First-principles data

Calculations on TiTaAl$_{2}$ (space group Amm2, #38) (+2% biaxial strain in the (010) plane) with PBEsol yield an atomic volume of 16.6 Å³ per atom. In the lab, unstrained Sb (R-3m) shows a volume of 29.96 Å³/atom (4 K, diffraction). With PBE, we obtain for rhombohedral antimony (space group R-3m, #166) (-0.5% biaxial strain in the (0001) plane) an atomic volume of 32.4 Å³ per atom.